compound & symmetry & system & theory & remark & result & observed \\
\hline
Rb$_2$NaGdCl$_6$ & P2$_1$/c & - & r2SCAN & the magnetic order is undecided & magnetization M 0.70 μB/atom & - \\
Tl$_2$SiS$_3$ & P$\bar{1}$ & - & r²SCAN+rVV10 & - & calculated minimum direct band gap 2.53 eV & band gap 2.6 eV \\
CaPdF$_4$ & I4/mcm & - & HSE06 & - & calculated minimum direct band gap 3.43 eV & - \\
iron(III) fluoride & I4/mmm & - & r²SCAN+U & - & calculated band gap 4.22 eV & - \\
Ni$_2$ZrSi & P6$_3$/mmc & - & PBE & - & crystallographic density D$_x$ 7.01 g/cc; ΔE vs. competing phases 54 meV atom⁻¹; cohesive energy (E$_{coh}$) 5.81 eV/atom; density of states at the Fermi level 0.84 per eV per atom & - \\
MgHfOsSn & F$\bar{4}$3m & - & HSE06 & - & calculated band gap 0.99 eV & - \\
La$_2$Al$_3$I$_{12}$Cl$_3$ & R32 & - & HSE06 & - & calculated band gap 4.46 eV & - \\
Ni3Ti-type HfPt$_3$ & - & spin polarisation off & PBE & - & mean atomic volume 16.4 Å³ per atom & HfPt3 (P63/mmc): volume 15.83 Å³/atom (diffraction) \\
Na2MoTcO6 & P-1 & - & r2SCAN & - & formation energy from the elements -2.02 eV/atom & - \\
EuRhPd & Imma & - & r2SCAN & - & formation energy from the elements -0.60 eV/atom & - \\
TlFe(SO$_4$)$_2$ & C2/m & - & r²SCAN+U & - & crystallographic density D$_x$ 4.07 g/cc; ΔE vs. competing phases 26 meV atom⁻¹ & - \\
L10 TaIr & - & - & PBE & - & crystallographic density D$_x$ 19.24 g/cc; ΔE vs. competing phases -11 meV atom⁻¹; cohesive energy (E$_{coh}$) 8.33 eV/atom; density of states at the Fermi level 0.73 per eV per atom & - \\
dicalcium ferrite & I$\bar{4}$2m & - & a study of an altermagnet's splitting in HSE06 (with r²SCAN+U+rVV10's k-mesh correction) & - & mean altermagnetic spin-splitting energy calculated with the HSE06 hybrid functional 0.130 eV & - \\
Ac$_2$O$_2$S & I4/mmm & - & r2SCAN & - & calculated band gap 3.39 eV & - \\
cesium lead bromide & Cmcm & - & r²SCAN+rVV10 & - & formation energy from the elements -1.48 eV/atom & - \\
LiTiVO4 & Pmc21 & - & r2SCAN & - & magnetization M 0.29 μB/atom & - \\